Relaxed structures from a DFT study of interstitial Zn in GaAs (F-43m)

They can include metastable forms and reference structures, such as a clean host or a free molecule. Learned potentials proposed many of the starting structures, and made any amorphous part.

A periodic cell (As27Ga27Zn, charge +1, atomic moments summing to 0.6 μB), relaxed in r2SCAN with forces of up to 0.11 eV/Å left:
55
Lattice="-8.502 0 8.502 0 8.502 8.502 -8.502 8.502 0" pbc="T T T"
Ga -0.013 0.012 0.016
Ga -2.837 2.838 0.025
Ga -5.697 5.694 0.027
Ga -2.837 0.021 2.839
Ga -0.023 2.84 2.841
Ga -8.509 5.693 2.834
Ga -5.699 8.517 2.833
Ga -5.679 2.858 2.854
Ga -2.853 5.692 2.853
As -4.268 4.279 4.266
As -7.1 7.103 4.262
As -9.944 9.944 4.264
Ga -8.529 8.516 5.649
Ga -5.693 0.02 5.695
Ga -8.511 2.838 5.695
Ga -2.857 2.86 5.676
Ga -5.683 5.692 5.679
Ga -0.022 5.689 5.698
Ga -2.833 8.515 5.7
Ga -11.285 5.744 5.75
Ga -5.773 11.256 5.779
As -7.095 4.273 7.095
As -9.891 7.138 7.141
As -4.263 7.101 7.099
As -12.77 9.943 7.091
As -9.938 12.768 7.094
As -7.16 9.865 7.164
Ga -5.694 2.838 8.507
Ga -8.514 5.651 8.521
Ga -2.832 5.691 8.504
Ga -11.384 8.515 8.505
Ga -5.649 8.509 8.532
Ga -8.516 11.376 8.516
As -9.94 4.274 9.943
As -12.77 7.104 9.937
As -7.127 7.125 9.908
As -15.608 9.939 9.929
As -9.866 9.864 9.873
As -4.264 9.942 9.945
As -12.751 12.756 9.915
As -7.096 12.771 9.941
As -9.931 15.605 9.931
Ga -5.73 5.727 11.297
Ga -11.256 11.254 11.255
Ga -8.501 8.508 11.387
As -9.933 7.1 12.774
As -12.765 9.925 12.77
As -7.09 9.942 12.772
Zn -12.753 12.697 12.78
As -15.614 12.756 12.783
As -9.919 12.76 12.76
As -12.763 15.621 12.773
As -9.927 9.936 15.611
As -12.775 12.761 15.621
As -15.604 15.604 15.607
